First-principles data

Calculations on In2Ga2P3As [R3m, No. 160] (uniaxially strained by +1% along [0001]) with GFN1-xTB (tight binding) yield a strain energy Es of 0.801 meV/atom and an axial stress under uniaxial loading (tensile positive) of 1.057 GPa.

With GGA-PBEsol, we obtain for Co6PdGaN2 [P4/mmm] (+1.5% shear strain between [110] and [001]) an average nearest-neighbor distance ⟨dNN⟩ of 2.000 Å, a minimum distance from Ga to its nearest neighbors of 2.551 Å and a longest Ga bond length in the first coordination shell of 2.624 Å.

Calculations on a sheet of PbSnO2 (-1.5% uniaxial strain along a shortest lattice vector) with GGA-PBEsol (remark: doubtful) yield an electron affinity χ of 3.2 eV.

Calculations on AuCu5Sn6 [P-3m1] (+1.5% biaxial strain in the (10-10) plane) with GGA-PBEsol yield a near-Fermi-level density of states (DOS, window half-width ≈ 0.4 eV) of 0.330 states/eV per atom, a strain energy Es of 2.977 meV/atom and an average in-plane stress (σxx + σyy)/2 (tensile > 0) of 1.859 GPa.

With GGA-PBE, we obtain for an ultrathin sheet of Sb2Se2Te (in-plane strain: -1.5%, biaxial) (remark: without LO-TO splitting) an ω_max(Γ) of 196 cm^-1.

Calculations on sodium tungstate [Fd-3m, No. 227] with GGA-PBEsol (remark: without LO-TO splitting) yield an ω_max(Γ) of 927 cm^-1. As measured, it has a highest zone-centre phonon of 925 cm⁻¹ (cubic spinel, powder, 300 K, Raman spectroscopy).

With GLLB-SC, we obtain for HfZr3O8 [P-4m2, No. 115] (uniaxially strained by +0.8% along [110]) a CBM effective mass of 1.10 m_0.

With GGA-PBE, we obtain for 2H-AlCuO2 [P63/mmc] (at 3 GPa) a CBM effective mass of 0.66 m_0.

Calculations on hafnium titanate [Cmmm, No. 65] with MACE-MPA-0 (machine-learned potential) yield a mean atomic volume of 12 Å3/atom.

With HSE, we obtain for Sr2BiTaO6 [Pmm2, No. 25] a calculated min. direct gap of 3.124 eV.

With BLYP, we obtain for ScInN2 [Cm, No. 8] (uniaxially strained by -1.5% along [010]) a mean atomic volume of 13 Å3/atom.

Calculations on NaCuS [P4/nmm, No. 129] (biaxially strained by +1% in the (001) plane) with GGA-PBEsol (remark: without LO-TO splitting) yield an ω_max(Γ) of 267 cm^-1.